First-principles data

formula  space group  system  functional  remark  result  experiment
monoclinic Mg2Zn3Se3Te2  Cm  -  DD-RSH-CAM  -  computed largest energy gap near the Fermi level 2.763 eV; computed gap between the highest occupied and lowest unoccupied levels 2.763 eV  -
rhombohedral K2NaSbCl6  R3  point defect Cs_K (site 2 of 2), site fraction 1/8  PBEsol+D3(BJ)  -  computed largest energy gap near the Fermi level 3.214 eV; computed gap between the highest occupied and lowest unoccupied levels 3.214 eV  -
NaLi4NBr2  R-3m  neutral Li vacancy (6-fold site), 32-atom cell  r2SCAN  -  computed largest energy gap near the Fermi level 1.900 eV; computed gap between the highest occupied and lowest unoccupied levels 0.000 eV  -
hexagonal InGaO3  P63/mmc  -  LDA  -  computed largest energy gap near the Fermi level 1.530 eV; computed gap between the highest occupied and lowest unoccupied levels 1.530 eV  InGaO3 (β-Ga2O3 type, C2/m): band gap 3.3 eV (approximate)
tetragonal hafnium germanate (HfGeO4)  P-421m  point defect Ga_Ge, site fraction 1/4  HSE06  -  computed largest energy gap near the Fermi level 4.418 eV; computed gap between the highest occupied and lowest unoccupied levels 0.000 eV  -
tetragonal barium molybdate  -  point defect Ce_Ba, site fraction 1/4  RS-DDH  doubtful  computed largest energy gap near the Fermi level 2.304 eV  BaMoO4 (I41/a): optical gap 4.43 eV (at an unstated temperature, by optical absorption, on a single crystal)
2H-YCuO2  P63/mmc  Pb substituting for Cu, 1 in 8  DD-r²SCANH  doubtful: a hybrid seldom loses a moment, so this one has probably kept a false state from its start  computed largest energy gap near the Fermi level 1.837 eV; computed gap between the highest occupied and lowest unoccupied levels 0.000 eV; net spin magnetization integrated over the cell 0.000 μB; maximum local spin moment 0.000 μB  undoped YCuO2 (phase not stated): optical gap 3.5 eV
KAg3CdC6N6  P312  neutral Ag vacancy, 34-atom cell  LDA  -  computed largest energy gap near the Fermi level 2.018 eV; computed gap between the highest occupied and lowest unoccupied levels 0.185 eV  -
tetragonal NaLiPo  P4/nmm  point defect Sb_Po, site fraction 1/8  DD-RSH-CAM  -  computed largest energy gap near the Fermi level 1.241 eV; computed gap between the highest occupied and lowest unoccupied levels 0.000 eV  -
Ba2BiTaO6  C2/m  -  DD-r²SCANH+SOC  -  computed largest energy gap near the Fermi level 3.500 eV; computed gap between the highest occupied and lowest unoccupied levels 3.500 eV  Ba2BiTaO6 (R-3): band gap 3.2 eV (film, 40 nm, optical absorption)
rhombohedral Mg2RhBiO6  R3  -  B1WC  -  computed largest energy gap near the Fermi level 1.153 eV; computed gap between the highest occupied and lowest unoccupied levels 0.938 eV  -
CdSb2O6  P-31m  -  HSE06@PBE  -  computed largest energy gap near the Fermi level 3.443 eV; computed gap between the highest occupied and lowest unoccupied levels 3.443 eV  optical gap 3.48 eV (at an unstated temperature, from a diffuse-reflectance Tauc plot, on a powder)
rhombohedral La2TeH4  R-3m  point defect P_Te, with 14.3% phosphorus  HSE06  doubtful: the cells may be in different spin or electronic states, so their differences needn't come from the stated change  computed largest energy gap near the Fermi level 1.900 eV; computed gap between the highest occupied and lowest unoccupied levels 0.549 eV  -
tetragonal bismuth oxyselenide (Bi2O2Se)  I4/mmm  point defect Cr_Bi, site fraction 1/10  HSE06  doubtful  computed largest energy gap near the Fermi level 0.759 eV  -
tetragonal ordered Hf0.5Zr0.5O2  I41/amd  neutral point defect V_Zr, supercell of 24 atoms  LAK  -  computed largest energy gap near the Fermi level 3.398 eV; computed gap between the highest occupied and lowest unoccupied levels 0.000 eV  -
triclinic K3ReC4N4O2  P-1  point defect B_C (site 1 of 2), site fraction 1/8  PBEsol  -  computed largest energy gap near the Fermi level 1.521 eV; computed gap between the highest occupied and lowest unoccupied levels 0.475 eV  -
BaNiO3  P63mc  Ag substituting for Ni, 1 in 6  HSE06  doubtful  computed largest energy gap near the Fermi level 0.938 eV  -
monoclinic Ba2VO4  P21/c  point defect Br_O (site 4 of 4), site fraction 1/16  r²SCAN+D3(BJ)-ATM  doubtful  computed largest energy gap near the Fermi level 2.703 eV  -
ZnIn3AsSe4  P1  Hf substituting for In (site 2 of 3), 1 in 12  HSE06  doubtful: the moment doesn't fit the electron count, so bands are partly filled on this k-mesh  computed largest energy gap near the Fermi level 1.725 eV; computed gap between the highest occupied and lowest unoccupied levels 0.000 eV; net spin magnetization integrated over the cell 0.750 μB; maximum local spin moment 0.308 μB  -
ilmenite nickel titanate  -  -  OFR2  not the ground state  computed largest energy gap near the Fermi level 1.535 eV; computed gap between the highest occupied and lowest unoccupied levels 1.535 eV  -
rhombohedral RbSbTe2  R-3m  point defect As_Te, site fraction 1/14  TASK  -  computed largest energy gap near the Fermi level 1.395 eV; computed gap between the highest occupied and lowest unoccupied levels 0.000 eV  -
trigonal RbInW2O8  P-3m1  point defect P_O (1-fold site), with 12.5% phosphorus  PBEsol0  -  computed largest energy gap near the Fermi level 2.620 eV; computed gap between the highest occupied and lowest unoccupied levels 0.000 eV; net spin magnetization integrated over the cell 1 μB; maximum local spin moment 0.453 μB  -
orthorhombic BaSrGa4O8  Imm2  -  r²SCAN0  -  computed largest energy gap near the Fermi level 6.154 eV; computed gap between the highest occupied and lowest unoccupied levels 6.154 eV  -
HgGaTeI  -  sheet  HSE06  -  computed largest energy gap near the Fermi level 2.395 eV; computed gap between the highest occupied and lowest unoccupied levels 2.395 eV  -
2H-silicon carbide  P63mc  point defect Pb_Si, with 6.25% lead  DSH  -  computed largest energy gap near the Fermi level 3.503 eV; computed gap between the highest occupied and lowest unoccupied levels 3.503 eV  undoped SiC (2H, P63mc): band gap 3.2 eV
orthorhombic K2AgBi  Cmcm  point defect Sb_Bi, site fraction 1/8  HSE12  -  computed largest energy gap near the Fermi level 1.624 eV; computed gap between the highest occupied and lowest unoccupied levels 1.624 eV  -
trigonal K3NaP2O6F2  P-3m1  neutral point defect V_F, supercell of 42 atoms  r2SCAN  -  computed largest energy gap near the Fermi level 2.041 eV; computed gap between the highest occupied and lowest unoccupied levels 2.041 eV  -
InGa4As5  Cm  -  HSE03  -  computed largest energy gap near the Fermi level 0.669 eV; computed gap between the highest occupied and lowest unoccupied levels 0.669 eV  Ga0.8In0.2As (alloy, F-43m): band gap 1.13 eV (film, 300 K, direct; epitaxial single crystal on (100) GaAs, n = 1e17-1e18 cm-3, electroreflectance)
chalcopyrite magnesium silicon arsenide  -  point defect Ir_Mg, site fraction 1/10  TASK  -  computed largest energy gap near the Fermi level 0.753 eV; computed gap between the highest occupied and lowest unoccupied levels 0.000 eV  undoped MgSiAs2 (I-42d): optical gap 1.83 eV (at an unstated temperature)
GeSi5  Pmn21  -  GFN1-xTB (tight binding)  -  computed largest energy gap near the Fermi level 0.459 eV; computed gap between the highest occupied and lowest unoccupied levels 0.459 eV  -
orthorhombic Ga2Al2P3As  Cmm2  -  DSH  -  computed largest energy gap near the Fermi level 2.103 eV; computed gap between the highest occupied and lowest unoccupied levels 2.103 eV  -
fergusonite yttrium tantalate  C2/c  point defect Mn_Ta, site fraction 1/4  evGW0@r²SCAN  -  computed largest energy gap near the Fermi level 3.531 eV; computed gap between the highest occupied and lowest unoccupied levels 3.531 eV  undoped YTaO4 (C2/c): optical gap 5.0 eV (single crystal, absorption edge from Tauc plots of polarized transmittance)